AgCuPd3Sb [Pm, no. 6] by DFT-PBEsol → volume 15 Å³/atom
Ca2MgN4W [Pmn21, no. 31] by DFT-PBEsol → volume 15 Å³/atom
Pb4SeTe3 [P-1, no. 2] by DFT (LDA) → volume 31 Å³/atom
AlCo2Fe [I4/mmm, no. 139] by MACE-MPA-0 (machine-learned potential) → volume 12 Å³/atom
As2HfLa [R-3m, no. 166] by PET-OMat-S (machine-learned potential) → volume 24 Å³/atom
BiO8SbSc2 [Immm, no. 71] by hybrid DFT (HSE06) → volume 12 Å³/atom
Cl4HNa5 [R-3m, no. 166] by hybrid DFT (HSE06) → volume 21 Å³/atom
CaGa2Ge [P4/mmm, no. 123] by PET-MAD-S 1.6 (machine-learned potential) → volume 20 Å³/atom
RbCdGeAs2 [P-1] by DFT-PBEsol → volume 27 Å³/atom; vs experiment: volume = 27.30 Å³/atom (173 K, diffraction)
V2In [I4/mmm] by DFT (r2SCAN) → volume 16 Å³/atom
AuV6 [R-3, no. 148] by DFT (r2SCAN) → volume 14 Å³/atom
Co2CuSn4 [C2/m, no. 12] by MACE-MPA-0 (machine-learned potential) → volume 19 Å³/atom